Calculated properties

DFT (LDA) run on BAlN2 (space group P3m1, #156) finished: hole eff. mass (directional harmonic avg.) = 0.848 m₀
DFT-PBEsol run on rock-salt PbTe (space group Fm-3m, #225) finished: cell volume per atom = 33.4 Å3/atom [measured: volume = 29.18 Å³/atom (diffraction)]
DFT-PBEsol run on Ti (space group P6/mmm, #191), at 3 GPa finished: elastic modulus C33 = 277.3 GPa, elastic modulus C44 = 57.76 GPa, ν (Hill average) = 0.282, speed of sound (longitudinal, polycrystalline) = 6.629 km/s, speed of sound (shear waves, polycrystal) = 3.652 km/s, ΘD (elastic) = 480.9 K [measured: Ti (P6/mmm) at ambient pressure: C33 = 228.4 GPa (300 K, measured polycrystal stiffness), C44 = 70.5 GPa (300 K, measured polycrystal stiffness); Ti (P63/mmc) at ambient pressure: Poisson's ratio = 0.34 (>99% pure), transverse speed of sound = 3125 m/s (298 K); Ti (phase not stated) at ambient pressure: longitudinal speed of sound = 6070 m/s (polycrystal, 293 K, isotropic, unbounded solid); Ti (α, P63/mmc) at ambient pressure: Debye temperature = 420 K (calorimetric)]
DFT-PBEsol run on TiWTaAl (space group F-43m), on the lattice of TiWMoAl (remark: without LO-TO splitting) finished: highest Γ-point phonon frequency = 344 cm-1
GW (G₀W₀@PBE) run on zinc-blende CdTe (space group F-43m) finished: calculated min. direct gap = 1.389 eV [measured: band gap = 1.56 eV (zincblende, 300 K)]
DFT-PBEsol run on HT-LiCoO2, at 3 GPa finished: unit-cell parameter a = 2.803 Å, unit-cell parameter c = 13.69 Å, mass density = 5.234 g/cm3, avg. NN distance rNN = 1.943 Å, shortest O nearest-neighbour distance = 1.903 Å, distance from oxygen to the furthest atom in its first coordination sphere = 2.064 Å [measured: LiCoO2 (R-3m) at ambient pressure: a = 2.815, c = 14.05 Å; LiCoO2 (layered, R-3m) at ambient pressure: density = 5.1 g/cm³ (theoretical density)]
DFT-PBEsol run on cubic ReO3 (space group Pm-3m, #221), -3% biaxial strain in the (111) plane (remark: doubtful) finished: density of states N(E) averaged over approximately EF ± 0.2 eV = 0.210 states/eV per atom
DFT-PBEsol run on LiMgPdCd (space group F-43m) (remark: without LO-TO splitting) finished: highest Γ-point phonon frequency = 352 cm-1
r2SCAN+D3(BJ) run on zinc-blende ZnS (space group F-43m, #216), +2.4% biaxial strain in the (001) plane, other dimensions held finished: electron band mass = 0.19 m₀ [measured: unstrained ZnS (cubic, F-43m): electron mass = 0.34 m_e]
DFT-PBEsol run on ZrMo2 Laves phase, at 5 GPa finished: room-temperature resistivity = 12.1 μΩ·cm
DFT-PBEsol run on silver gallium telluride (AgGaTe2) (space group I-42d, #122) finished: elastic modulus C44 = 24.37 GPa, ν (Hill average) = 0.336, speed of sound (longitudinal, polycrystalline) = 3.489 km/s, speed of sound (shear waves, polycrystal) = 1.734 km/s, ΘD (elastic) = 186.8 K [measured: longitudinal speed of sound = 2.99 km/s, Debye temperature = 212 K (chalcopyrite)]
PBEsol+SOC run on zinc-blende ZnSe, at 2 GPa finished: cell volume per atom = 21.8 Å3/atom [measured: ZnSe (F-43m) at ambient pressure: volume = 22.76 Å³/atom (diffraction)]